Calculated properties

Within rVV10, β′-MgAg is found to have a mean atomic volume of 19 Å3/atom. As measured, MgAg (Pm-3m) has a volume of 18.00 Å³/atom (diffraction). Pd4 Se1 [P-421c] (+1.5% [001] uniaxial strain) was studied in PBEsol, where its mean atomic volume equals 15 Å3/atom. Ag1 La1 Se1 Te1 [R3m] (at 2 gigapascals) was studied in PBE+D3(BJ) (remark: doubtful: the cells may differ in a second way, such as a distortion that only some of them made, so their differences needn't come from the stated change), where its mean atomic volume equals 27 Å3/atom. CrSBr [Pmmn] (+1.6% uniaxial strain along [001]) was studied in rev-vdW-DF2, where its mean atomic volume equals 22 Å3/atom. C1 Hf1 N4 Ti4 [R3m] (+1% [11-20] uniaxial strain) was studied in PET-MAD-S 1.6 (machine-learned potential), where its mean atomic volume equals 10 Å3/atom. Within LDA, paraelectric lithium niobate (at 10 gigapascals) is found to have a mean atomic volume of 10 Å3/atom. In experiments on LiNbO3 (R-3c) at ambient pressure, the volume is 10.29 Å³/atom (diffraction). HgZnS2 [R3m] (-0.8% biaxial strain in the (11-20) plane) was studied in PBEsol, where its mean atomic volume equals 22 Å3/atom. Li4 P2 Sr1 [R-3m] was studied in MACE-MPA-0 (machine-learned potential), where its mean atomic volume equals 18 Å3/atom. Within PET-OMat-S (machine-learned potential), Nb3Au [Pm-3n] is found to have a mean atomic volume of 18 Å3/atom. As measured, it has a volume of 17.73 Å³/atom (diffraction). Hg3 Se2 Te1 [Imm2] was studied in PBE (remark: doubtful), where its mean atomic volume equals 33 Å3/atom. Within PBEsol, O4 Si1 W1 [P4/mmm] (at 5 gigapascals) is found to have a mean atomic volume of 9 Å3/atom. Within LDA, CoAs6Te2 [P-62m] is found to have a mean atomic volume of 20 Å3/atom. Within PET-OMAD-S (machine-learned potential), alpha-PbO2-type SnO2 [Pbcn] (at 8 GPa) is found to have a mean atomic volume of 11 Å3/atom. Measurements on SnO2 (P42/mnm) at ambient pressure find a volume of 11.91 Å³/atom (diffraction). Within PBE+D3(BJ), SnGeSi2O8 [C2] (-0.8% uniaxial strain along [100]) is found to have a mean atomic volume of 14 Å3/atom. Within MACE-MPA-0 (machine-learned potential), B2NP [P3m1] (-0.5% uniaxial strain along [1-100]) is found to have a mean atomic volume of 9 Å3/atom. Ba2AgAuBi2 [P-6m2] (-1% uniaxial strain along [0001]) was studied in PET-OMat-S (machine-learned potential), where its mean atomic volume equals 34 Å3/atom. Within PBEsol, scandium tantalate [P-4m2] is found to have a mean atomic volume of 10 Å3/atom. Ge1 Ir2 Ni6 Si7 [Pm] ((001) plane strained biaxially by -0.5%) was studied in PBEsol, where its mean atomic volume equals 13 Å3/atom. Ca1 Cd1 Ge1 P2 [P63mc] (-1% [11-20] uniaxial strain) was studied in PBEsol, where its mean atomic volume equals 23 Å3/atom. Within CHGNet 0.3.0+D3(BJ) (machine-learned potential), Bi2Te2S [R-3m] is found to have a mean atomic volume of 30 Å3/atom. As measured, it has a volume of 32.29 Å³/atom (diffraction). C4 Nb1 Zr3 [R-3m] ((0001) plane strained biaxially by -2%) was studied in r²SCAN, where its mean atomic volume equals 12 Å3/atom. Within PBE+D3(BJ), Ni1 Pt1 Te2 [R3m] ((0001) plane strained biaxially by +0.75%) is found to have a mean atomic volume of 21 Å3/atom. Co7 Ni1 [Pmm2] was studied in r²SCAN, where its mean atomic volume equals 11 Å3/atom. Within PBEsol, Hf1 Nb3 O8 [Cmmm] (+0.8% [100] uniaxial strain) is found to have a mean atomic volume of 12 Å3/atom. C2 N2 Nb3 V1 [R3m] was studied in PET-OMAD-S (machine-learned potential), where its mean atomic volume equals 10 Å3/atom. HfZrCN [P3m1] (-2.4% uniaxial strain along [1-100]) was studied in optB88-vdW, where its mean atomic volume equals 12 Å3/atom. TaMo3 [Pm-3m] was studied in MACE-MPA-0 (machine-learned potential), where its mean atomic volume equals 17 Å3/atom. boron arsenide [P-6m2] was studied in rev-vdW-DF2, where its mean atomic volume equals 19 Å3/atom. In the lab, BAs (F-43m) shows a volume of 13.63 Å³/atom (diffraction). Within rVV10, Ni2 Ru1 Si6 [P-3m1] is found to have a mean atomic volume of 14 Å3/atom. cobalt diantimonide [Pnnm] (+2% [010] uniaxial strain) was studied in PET-MAD-S 1.6 (machine-learned potential), where its mean atomic volume equals 20 Å3/atom. Al1 Ga1 N4 Sc2 [Cm] ((001) plane strained biaxially by -1.5%) was studied in PBE, where its mean atomic volume equals 10 Å3/atom. Within PET-OMAD-S (machine-learned potential), ordered W0.5Mo0.5Al5 [P312] ((0001) plane strained biaxially by +2%) is found to have a mean atomic volume of 16 Å3/atom.